* phenakite-type GaLiSiO₄: r²SCAN B0 98 GPa
* Ca₃Zn₂In₂ intermetallic (space group Cmmm): r²SCAN B0 39 GPa
* Bi2CuO4 (space group I4cm): r²SCAN B0 48 GPa
* BaPdSnSb (barium palladium tin antimonide) (space group Cmcm): r2SCAN+rVV10 B0 61 GPa
* BaB4Se7 (space group Pmn21): r²SCAN B0 56 GPa
* Hf₂Nb₂Zn intermetallic (space group I4/mmm): r²SCAN B0 131 GPa
* AgMg₃S₄ (silver magnesium sulfide) (space group Pm3̄m): r²SCAN B0 83 GPa
* Ca₅PdIn₄ intermetallic (space group P4/mmm): r²SCAN B0 42 GPa
* CaMnB₄ (calcium manganese boride) (space group Cmmm): r²SCAN B0 168 GPa
* BiAsS₃ (space group Pnma): r2SCAN+rVV10 B0 28 GPa
* Ti₅Si₂C₃ (space group R3̄m): r²SCAN B0 185 GPa
* HfP (space group R3m): r²SCAN B0 151 GPa
* CsCl-type PbTe: r2SCAN+rVV10 B0 46 GPa; vs observed: bulk modulus 38.1 GPa (8-coordinate, high-pressure phase)
* Li₄NbO₄ (lithium niobium oxide) (space group I4/m): r²SCAN B0 80 GPa
* Ga₃IrScY₂Ge₂ (space group Amm2): r²SCAN B0 103 GPa
* Ca₃NF₃ (space group Pm3̄m): r²SCAN B0 82 GPa
* NbPt₁₂Zn₃ intermetallic (space group P4/mmm): r²SCAN B0 242 GPa
* Rh₂VSn intermetallic (space group I4/mmm): r²SCAN B0 192 GPa
* NaMgF₃ (sodium magnesium fluoride) (space group Pm3̄m): r²SCAN B0 79 GPa; vs observed: NaMgF3 (Pnma): bulk modulus 75.6 GPa (single crystal, Brillouin scattering)
* KNaV4O9·2H2O (space group C2/c): r2SCAN+U B0 49 GPa
* Zn9Mn3(PO4)8 (space group P-1): r2SCAN+U B0 79 GPa
* Ru₂CrSn intermetallic (space group Fm3̄m): r²SCAN B0 220 GPa
* Y₂Au₃Zn₄Al intermetallic (space group P4̄m2): r²SCAN B0 101 GPa
* La₂NiPdGe₄ (lanthanum nickel palladium germanide) (space group Amm2): r²SCAN B0 98 GPa